We ran HSE06@PBE on Mg2HgSeTe2 (I-4m2) (+3.6% biaxial strain in the (001) plane, other dimensions held) and found that its calculated bandgap energy is 1.4 eV. We ran DFT (r2SCAN) on Zr2WMo3N6 (P3m1) (+2% biaxial strain in the (11-20) plane, other dimensions held) and found that its DOS within ~0.4 eV of EF is 0.387 states/eV per atom, its elastic strain energy is 20.44 meV atom⁻¹ and its avg. in-plane stress (+ = tension) is 14.77 GPa. When HfGeO₄ (P4̄m2, #115) is calculated with DFT (r2SCAN), the calculated bandgap energy is 1.4 eV. When AlGa₇P₃As₅ (Cm, #8) (+1.5% uniaxial strain along [001]) is calculated with GFN1-xTB (tight binding), the V/N is 23 Å³/atom. We ran DFT (r2SCAN) on AlScY₂N₄ (P2/m, #10) and found that its V/N is 12 Å³/atom. We ran GFN1-xTB (tight binding) on InP (R3̄m, #166) and found that its V/N is 28 Å³/atom. Experimentally, InP (F-43m) has a volume of 25.27 Å³/atom (diffraction). We ran PET-OMat-S (machine-learned potential) on ZnMg₃O₄ (P4/mmm, #123) (-3.6% uniaxial strain along [001], other dimensions held) and found that its elastic strain energy is 11.85 meV atom⁻¹ and its uniaxial normal stress (compression negative) is -11.65 GPa. We ran DFT (r2SCAN) on Al₂GaN₃ (Cm, #8) (+3.6% biaxial strain in the (001) plane, other dimensions held) and found that its calculated Eg^dir is 3.087 eV. As measured, Al2GaN3 (alloy, P63mc) has a band gap of 4.87 eV (film, optical transmittance and reflectance).